With r2SCAN meta-GGA, we obtain for monoclinic bismuth scandate a density of 7.28 g/cm³, an energy above competing phases of 25 meV/atom and a cohesive energy of 5.51 eV/atom. In experiments on ZnAl2Se4 (I-4), the volume is 23.58 Å³/atom (diffraction). Calculations on spinel zinc aluminum selenide with GGA-PBE yield a volume of 21.8 Å³ per atom. With r²SCAN+rVV10, we obtain for KTaS<sub>5</sub> (P2<sub>1</sub>, no. 4) a density of 3.89 g/cm³ and a cohesive energy of 4.33 eV/atom. Experimentally, CuAlS2 (chalcopyrite, I-42d) has a band gap of 3.5 eV (298 K). With HSE06 hybrid DFT, we obtain for CuAlS<sub>2</sub> (copper aluminum sulfide) (P3m1, no. 156) a theoretical least direct gap of 2.76 eV. Calculations on VReRuGe (F-43m, no. 216) with r2SCAN meta-GGA yield a volume of 13.6 Å³ per atom. Calculations on CsCuSe (P6<sub>3</sub>/mmc, no. 194) with optB86b-vdW yield a volume of 28.1 Å³ per atom. Calculations on Sr<sub>2</sub>CoRuO<sub>6</sub> (P-1, no. 2) with r2SCAN meta-GGA yield a density of 6.00 g/cm³, an energy above competing phases of 6 meV/atom and a cohesive energy of 5.25 eV/atom. With r²SCAN+U, we obtain for MoTcF<sub>7</sub> (Cmmm, no. 65) a largest atomic moment of 1.55 μB, a magnetisation of 0.00 T and a lead of parallel spins over the best other order of -93.9 meV per magnetic atom. With PBEsol+DMFT at 600 K, paramagnetic, we obtain for Mn<sub>7</sub>ThO<sub>12</sub> (Im-3, no. 204) (double counting: following, kelvin: 600) a paramagnet's gap by DMFT of 0.0 eV, a paramagnet's largest lasting local moment along one axis by DMFT of 4.1 μB and a largest instantaneous local moment along one axis by DMFT of 4.17 μB. With r2SCAN meta-GGA, we obtain for Sr<sub>3</sub>ZnTa<sub>2</sub>O<sub>9</sub> (strontium zinc tantalate) (P-3m1, no. 164) a theoretical band gap of 3.89 eV. With r²SCAN+U+rVV10, we obtain for CoO (P42/mnm) a magnetic moment of 0.00 μB per atom. In the lab, LiMnP (LiMnP type, P4/nmm) shows a density of 3.05 g/cm³ (measured density). Calculations on LiMnP (Pnma, no. 62) with r2SCAN meta-GGA yield a density of 3.17 g/cm³, an energy above competing phases of 38 meV/atom and a cohesive energy of 3.46 eV/atom. Calculations on TiVCSe (P-3m1, no. 164) with GGA-PBE yield a shear modulus of 104 GPa and a Young's modulus of 258 GPa. With r2SCAN meta-GGA, we obtain for lithium tungsten oxide-IV (C2/c, no. 15) a Bader charge of O of -1.22 e. Calculations on ReS2Br8 (C2/m) with r²SCAN+rVV10 yield a formation energy of -0.13 eV per atom. Experiment gives CoPt (P4/mmm) a volume of 13.34 Å³/atom (diffraction). Calculations on L10 CoPt (P4/mmm, no. 123) with r²SCAN+rVV10 yield a volume of 13.2 Å³ per atom.